First-principles data

tetragonal ScYAl$_{2}$As$_{4}$ (I4/mmm, tetragonal) was studied in SevenNet-0 (machine-learned potential), where its B$_{0}$ equals 83 GPa. cubic diamond (C) was studied in PBEsol, where its B$_{0}$ equals 451 GPa. When it is measured, the bulk modulus is 442 GPa (cubic, 298 K). Within PBEsol, hexagonal NiPd (P$\bar{6}$m2, hexagonal) is found to have a B$_{0}$ of 206 GPa. Within r2SCAN, rhombohedral YScO$_{3}$ (R$\bar{3}$, rhombohedral) is found to have a B$_{0}$ of 165 GPa. InGa2P3 (P63mc) was studied in PET-OMat-S (machine-learned potential), where its B$_{0}$ equals 67 GPa. Within PBE, rocksalt TaC (Fm$\bar{3}$m, cubic) is found to have a B$_{0}$ of 325 GPa. In the lab, it shows a bulk modulus of 330 GPa. zincblende CdTe (F$\bar{4}$3m, cubic) was studied in r2SCAN, where its B$_{0}$ equals 40 GPa. In the lab, it shows a bulk modulus of 42 GPa (zincblende). cubic TaCd$_{3}$ (Pm$\bar{3}$m, cubic) was studied in PBEsol, where its B$_{0}$ equals 121 GPa. monoclinic ordered InP$_{0.4}$As$_{0.6}$ (Cm, monoclinic) was studied in GFN1-xTB (tight binding), where its B$_{0}$ equals 58 GPa. Within PET-OMat-S (machine-learned potential), trigonal ordered Cd$_{0.25}$Mg$_{0.75}$S$_{0.625}$Se$_{0.375}$ (P3m1, trigonal) is found to have a B$_{0}$ of 50 GPa. L12 Pt$_{3}$Fe (Pm$\bar{3}$m, cubic) was studied in PBE (remark: not the ground state; doubtful), where its B$_{0}$ equals 225 GPa. face-centered cubic Ru was studied in PBE, where its B$_{0}$ equals 308 GPa. Experimentally, Ru (P63/mmc) has a bulk modulus of 320.8 GPa (298 K, isothermal). Within PBE, cubic ordered Sn$_{0.125}$Si$_{0.875}$ (P$\bar{4}$3m, cubic) is found to have a B$_{0}$ of 78 GPa. Within r2SCAN, α-MoSi$_{2}$ (I4/mmm, tetragonal) is found to have a B$_{0}$ of 219 GPa. When MoSi2 (I4/mmm) is measured, the bulk modulus is 193.5 GPa (tetragonal, sample density 6.041 g/cm3, about 97% dense). Cs2NaBr3 (P-3m1) was studied in PBEsol, where its B$_{0}$ equals 14 GPa. Ga2AlAs3 (I-4m2) was studied in GFN1-xTB (tight binding), where its B$_{0}$ equals 59 GPa. L10 PdPt (P4/mmm) was studied in BLYP, where its B$_{0}$ equals 162 GPa. orthorhombic ordered InP$_{0.25}$As$_{0.75}$ (Cmm2, orthorhombic) was studied in PBE, where its B$_{0}$ equals 51 GPa. tetragonal ordered Ba$_{0.5}$Ca$_{0.5}$TiO$_{3}$ (P4mm, tetragonal) was studied in MACE-MPA-0 (machine-learned potential), where its B$_{0}$ equals 81 GPa. Na3SbS3 (R3c) was studied in PET-OMat-S+D3(BJ) (machine-learned potential), where its B$_{0}$ equals 29 GPa. trigonal ordered In$_{0.5}$Ga$_{0.5}$P$_{0.5}$Sb$_{0.5}$ (P3m1, trigonal) was studied in PET-OMAD-S (machine-learned potential), where its B$_{0}$ equals 54 GPa. monoclinic ordered Mg$_{0.5}$Cd$_{0.25}$Zn$_{0.25}$O (Pm, monoclinic) was studied in MACE-MPA-0 (machine-learned potential), where its B$_{0}$ equals 103 GPa. zincblende BAs was studied in rVV10, where its B$_{0}$ equals 127 GPa. When it is measured, the bulk modulus is 148 GPa (zinc blende). trigonal ordered HgS$_{0.5}$Se$_{0.5}$ (P3m1, trigonal) was studied in LDA, where its B$_{0}$ equals 64 GPa. trigonal ordered Ga$_{0.75}$In$_{0.25}$Sb (P3m1, trigonal) was studied in PET-MAD-S 1.6+D3(BJ) (machine-learned potential), where its B$_{0}$ equals 48 GPa. trigonal AlBNP (P3m1, trigonal) (pressurized to 5 GPa) was studied in PBE, where its B$_{0}$ equals 185 GPa. rhombohedral ordered Cs$_{0.5}$K$_{0.5}$Br (R$\bar{3}$m, rhombohedral) (pressurized to 2 GPa) was studied in PBE, where its B$_{0}$ equals 21 GPa. Within PET-MAD-S 1.6 (machine-learned potential), hexagonal K$_{6}$HgTe$_{4}$ (P6$_{3}$mc, hexagonal) is found to have a B$_{0}$ of 15 GPa. Within LDA, Zr2CP (P4/mmm) is found to have a B$_{0}$ of 188 GPa. Within LDA, w-BN is found to have a B$_{0}$ of 394 GPa. Experiment gives it a bulk modulus of 400 GPa (wurtzite, 300 K). Tl2ClBr (P4/mmm) was studied in PBEsol, where its B$_{0}$ equals 22 GPa. trigonal ordered In$_{0.5}$Al$_{0.5}$BN$_{2}$ (P3m1, trigonal) was studied in PBE, where its B$_{0}$ equals 207 GPa.